Simulation summary

[GGA-PBEsol] TaNbCo₄ (Pmma), superlattice with a 2 + 2 repeat: theoretical energy gap = 0.00 eV
[rVV10] ZrWSe₄ (Cm): E_form = -0.73 eV/atom
[rVV10] Ca₂In₂S₅, nanosheet, bilayer, 180° twist, S on top of S: binding energy per unit area between the two layers = 0.182 J/m²
[r²SCAN+rVV10] Ni2SnTe2, sheet, two layers, parallel, Te over Te: theoretical energy gap = 0.00 eV
[GGA-PBEsol] LuScNi₂Al₄ (Amm2), superlattice with a 1 + 1 repeat: theoretical energy gap = 0.00 eV
[GGA-PBEsol] HfFeZn₂Ag₂ (P4̄m2), superlattice with a 2 + 2 repeat: polycrystalline longitudinal sound velocity = 4.390 km/s, polycrystalline transverse sound velocity = 2.233 km/s, Debye temperature from elastic wave velocities = 297.6 K
[r²SCAN+D3(BJ)] LiTlCl₄ (C2/m): E_form = -1.34 eV/atom
[GGA-PBEsol] Ta₂Mo₃W₃ (Pmmn), superlattice with a 2 + 2 repeat: Debye temperature from elastic wave velocities = 373.6 K
[TPSS] Pt₂CuIn (I4/mmm): theoretical energy gap = 0.00 eV
[GGA-PBEsol] NiZnGa (P4₂/mmc): E_form = -0.29 eV/atom
[r²SCAN] PtZn₃ (I4/mmm): cell volume per atom = 14.0 Å³ per atom
[GGA-PBEsol] TiS₂ (I4̄2d) (remark: doubtful): harmonic mean of the directional hole effective masses = 3.391 m₀
[r²SCAN] SrCaO₂ (R3̄m), superlattice with a 1 + 1 repeat: harmonic mean of the directional hole effective masses = 0.881 m₀, G_H = 68.14 GPa, isotropic Young's modulus in the Voigt–Reuss–Hill (VRH) scheme = 167.7 GPa, ν_VRH = 0.230, polycrystalline longitudinal sound velocity = 6.753 km/s, polycrystalline transverse sound velocity = 3.997 km/s
[HSE] B2 PtAl (Pm3̄m): E_form = -1.10 eV/atom [experiment: PtAl (P213): formation enthalpy -199.9 kJ/mol (quoted from the de Boer and Pretorius compilations)]
[GGA-PBEsol] Sb₂S₂Te, nanosheet: ionization potential (IP) = 5.76 eV
[GGA-PBEsol] Nb₂Te₂Se (C2/m): cell volume per atom = 22.1 Å³ per atom
[r²SCAN] Ti₆TeS (C2/m), superlattice with a 2 + 2 repeat: theoretical energy gap = 0.00 eV
[GGA-PBEsol] Ta2Zr2In2AlGa (P4mm), 3 + 3 superlattice (remark: doubtful: differences from other cells or methods may come from unequal k-meshes, smearings or other settings): DOS within ~0.4 eV of E_F = 0.457 states/eV per atom
[r²SCAN+rVV10] MoNi3 (P63/mmc) (remark: doubtful: it includes the strain energy of another functional's geometry): E_form = 0.01 eV/atom
[r²SCAN] TaWAs₂ (P2₁/c), superlattice with a 2 + 2 repeat: theoretical energy gap = 0.00 eV
[HSE] CaIrPtSi₂ (P4/nmm): cell volume per atom = 16.9 Å³ per atom
[WC] ScSF (P4/nmm): harmonic mean of the directional hole effective masses = 0.501 m₀
[r²SCAN+D3(BJ)] SrH₂S₂, nanosheet: ionization potential (IP) = 5.52 eV
[PBEsol+U] Gd2VAsO8 (Pmma), 2 + 2 superlattice (remark: doubtful): harmonic mean of the directional hole effective masses = 1.621 m₀